DFT results

Formula & Symmetry & Method & Remark & Result & measured \\
\hline
TiTaGaC & R3m & r²SCAN & - & ρ 9.29 g/cm3; energy of cohesion 6.47 eV per atom; density of states at the Fermi energy 0.30 per eV per atom & - \\
CNCl$_3$ & Pnma & r2SCAN+D4 & - & magnetization M 0.00 μ_B/atom & - \\
Ba$_3$Ag$_2$O$_5$ & Immm & r²SCAN & - & ΔE$_f$ -1.87 eV per atom & - \\
Nb$_2$Co$_3$Sn$_2$ & P-4m2 & r²SCAN & - & ρ 8.97 g/cm3; energy relative to the most stable decomposition products 117 meV per atom; energy of cohesion 4.93 eV per atom; density of states at the Fermi energy 0.35 per eV per atom & - \\
Li$_2$CO$_3$ & C2 & HSE & - & computed min. direct gap 6.71 eV & Li2CO3 (C2/c): optical gap 7.5 eV (roughly, between 7.1 and 7.6 eV by the onset's assumed shape, at 295 K, by reflection electron energy loss spectroscopy) \\
T′-Pr$_2$CuO$_4$ & - & r²SCAN & 4f moments left out & highest magnetic moment on any atom 0.48 μB; J$_s$ 0.00 T; E(lowest non-FM order) − E(FM) -44 meV per magnetic atom & ordered moment 0.45 μB (single crystal, for Cu, 20 K, single-crystal neutron diffraction) \\
NiTi(BO$_3$)$_2$ & R-3 & r2SCAN+U & - & magnetization M 0.00 μ_B/atom & - \\
monoclinic Sr2CdWO6 & #12 & r²SCAN & - & r2SCAN electronic dielectric constant 4.33 & - \\
AgPaSe$_3$ & Cmcm & r2SCAN+rVV10 & - & reaction energy for loss of selenium as a solid 0.53 eV per atom; weight loss as selenium in the first decomposition step 6.9 % & - \\
FeNbF$_6$ & P-1 & r2SCAN+U & - & volume per atom 14.3 Å³/atom & volume 14.52 Å³/atom (diffraction) \\
NaSnF$_3$ & R-3 & HSE & - & computed VBM–CBM gap 4.10 eV & - \\
Ba2NiIrO6 & C2/m & r2SCAN+U & - & ρ 7.54 g/cm3 & - \\